Calculated properties

Compound	Space group	Case	Theory	Remark	Result	observed
europium dicarbide	I4/mmm	+3% biaxial strain in the (001) plane	PBEsol+U+SOC	doubtful: the result may owe much to the strain of another method's geometry	N(E) within ~0.2 eV of E_F 0.592 states/eV per atom; largest atomic spin magnetic moment 6.567 μ_B	-
magnesium mercury sulfide MgHgS2	R3m	-	LMBJ	-	directional harmonic mean hole mass ⟨1/m_h*⟩⁻¹ 0.511 m_e	-
TiTa2Mo intermetallic	Fm-3m	-	BEEF-vdW	-	B_0 187 GPa	-
zinc monosulfide	P63mc	at 10 GPa	r2SCAN0	-	calculated E_g (direct) 4.916 eV	ZnS (β, F-43m) at ambient pressure: band gap 3.6 eV (0 K)
cadmium indium lead oxide CdIn2PbO6	R-3	-	PET-MAD-S 1.6 (machine-learned potential)	-	B_0 127 GPa	-
HfMg2S3O	Cm	-	DFT (PBEsol)	-	V/N 20.6 Å³/atom	-
Mg2PbSiAs4	I-4	-	HSE06 hybrid DFT	-	E_f -0.32 eV per atom	-
Ir2RhAl3 intermetallic	Cmmm	+2% biaxial strain in the (001) plane, other dimensions held	HSE06 hybrid DFT	without LO-TO splitting	highest phonon wavenumber at q = 0 (without LO–TO splitting) 346 1/cm	-
ZnMg3Ge4O12	C2	-	r2SCAN meta-GGA	-	directional harmonic mean hole mass ⟨1/m_h*⟩⁻¹ 1.981 m_e; highest zone-center phonon frequency of the computed cell 853.3 1/cm; formation energy referenced to the C2/c phases of MgGeO3 and ZnGeO3 0.988 meV per atom	-
magnesium zinc cadmium selenide Mg4ZnCdSe6	C2/m	-	DFT-LDA	-	E_f -0.99 eV per atom	-
PbSiP2	I-42d	-	HSE06 hybrid DFT	without LO-TO splitting	highest phonon wavenumber at q = 0 (without LO–TO splitting) 505 1/cm	-
chalcopyrite silver gallium disulfide	-	-	HSE06 hybrid DFT	-	calculated bandgap energy 2.25 eV	band gap 2.6 eV (chalcopyrite, direct, approximate)
sodium lithium chloride Na3LiCl4	Imm2	-	DFT (PBEsol)	-	static dielectric constant ε_0 6.3	-
VGeO4	I-4	-	PET-OMat-S (machine-learned potential)	-	B_0 17 GPa	-
scandium bismuth selenide ScBiSe3	P21/m	-	HSE06 hybrid DFT	-	calculated E_g (direct) 1.899 eV	-
MgHgIrCu3	R3m	-	HSE06 hybrid DFT	-	V/N 15.1 Å³/atom	-
InGa5P3Bi3	P3m1	-	r2SCAN meta-GGA	-	N(E) within ~0.4 eV of E_F 0.155 states/eV per atom	-
wurtzite magnesium telluride	P63mc	+1.5% biaxial strain in the (0001) plane, other dimensions held	HSE12s	without LO-TO splitting	highest phonon wavenumber at q = 0 (without LO–TO splitting) 256 1/cm	-
Ga4TeSeS2	Cm	-1% biaxial strain in the (100) plane	HSEsol	-	calculated E_g (direct) 1.903 eV	-
Mo2Ni intermetallic	I4/mcm	-	DFT (PBEsol)	-	wavenumber of the lowest-lying optical phonon at the Brillouin zone centre (negative if imaginary) 134.9 1/cm	-
lutetium rubidium oxide LuRbO2	R-3m	-	LDA+U	-	calculated E_g (direct) 0.411 eV	-
Li4Rb2KCsTe4	I4mm	-	HSE06 hybrid DFT	-	calculated E_g (direct) 3.123 eV	-
vanadium thallium fluoride VTl2F4	I4/mmm	-	DFT-LDA	-	N(E) within ~0.2 eV of E_F 0.402 states/eV per atom; spin polarisation near the Fermi level 80.59 %; largest atomic spin magnetic moment 2.824 μ_B	-
lanthanum gold antimonide LaAuSb2	P4/nmm	-	r2SCAN meta-GGA	-	V/N 26.5 Å³/atom	volume 25.66 Å³/atom (diffraction)